YPd7Si2 (I4/mmm), (100) surface, 4.0 Å film; r2SCAN+D3(BJ); electron work function: 4.2 eV
Ba$_{3}$Au$_{3}$Ag$_{2}$ (Cmcm, #63), (010) face, 11.6 Å film; DFT-PBEsol; electron work function: 2.2 eV
Sc$_{2}$MoMn (P4mm, #99), (110) face, 4.3 Å film; DFT-r2SCAN; electron work function: 3.7 eV
PtCu$_{5}$Zn$_{6}$ (Immm, #71), (001) face, 17.2 Å film; DFT-HSE06; electron work function: 4.4 eV
RbIrTe2 (R-3m), (11-20) surface, 6.2 Å film; TASK; electron work function: 2.9 eV
Sc2PtPd, (110) film, about 9 Å thick, with Ni for the outermost Pd; DFT-PBEsol; electron work function: 3.6 eV
Mn$_{2}$Fe$_{5}$Co (P$\bar{6}$m2, #187), (11$\bar{2}$0) face, 4.9 Å film; DFT-r2SCAN (remark: doubtful); electron work function: 3.9 eV
TiNb, (110)-cut slab, about 10 Å thick; DFT (LDA); electron work function: 4.5 eV
Hf$_{6}$PdGa$_{2}$ (P$\bar{6}$2m, #189), (10$\bar{1}$0) face, 13.5 Å film; DFT-PBEsol; electron work function: 4.2 eV
GeBiTe$_{3}$ (P2$_{1}$/m, #11), two-dimensional crystal, 1 layer; MS-B86bl; electron work function: 4.8 eV
Mg$_{3}$PdAl$_{3}$Ge$_{2}$ (P$\bar{6}$2m, #189), (10$\bar{1}$0) face, 5.8 Å film; MS-PBEl; electron work function: 4.1 eV
YbMn$_{2}$Ge$_{2}$ (I4/mmm, #139), (100) face, 7.8 Å film; optB86b-vdW; electron work function: 4.2 eV
MgHf$_{4}$N$_{5}$ (I4/m, #87), (001) face, 8.9 Å film; DFT-r2SCAN; electron work function: 1.7 eV
Hf$_{6}$CN$_{2}$ (P$\bar{3}$1m, #162), (11$\bar{2}$0) face, 11.1 Å film; vdW-DF3-opt2; electron work function: 3.6 eV
ZrTiSi (I4/mmm), (001) surface, 7.3 Å film; r2SCAN+SOC; electron work function: 3.2 eV
PuSb (Fm-3m), (001) surface, 6.1 Å film; PBEsol+SOC; electron work function: 4.4 eV
LaPdZn2Si (Imm2), (010) surface, 8.6 Å film; HISS; electron work function: 3.4 eV
rock-salt indium(II) selenide, (001) face, 14.5 Å film; r2SCAN+SOC; electron work function: 4.3 eV; vs expt.: InSe (R3m): work function 4.5 eV ((001) face, XPS secondary-electron cutoff)
Fe$_{2}$Co (I4/mmm, #139), (110) face, 5.9 Å film; DFT-PBEsol; electron work function: 5.0 eV
Mn$_{2}$Bi$_{3}$ (R$\bar{3}$c, #167), (10$\bar{1}$1) face, 8.5 Å film; DFT-r2SCAN; electron work function: 4.2 eV
Ti$_{3}$Ir$_{2}$NiGa$_{3}$ (P$\bar{6}$2m, #189), (10$\bar{1}$0) face, 18.4 Å film; r2SCAN+rVV10; electron work function: 4.4 eV
Sr$_{4}$SnP (P4/mmm, #123), (101) face, 4.4 Å film; MS-B86bl; electron work function: 2.0 eV
CaPtAl (Pbcm, #57), (010) face, 11.3 Å film; DFT-r2SCAN; electron work function: 3.4 eV
TiIrPdCu (F$\bar{4}$3m, #216), (110) face, 4.3 Å film; DFT-PBEsol (remark: doubtful: the cells may differ in a second way, such as a distortion that only some of them made, so their differences needn't come from the stated change); electron work function: 4.6 eV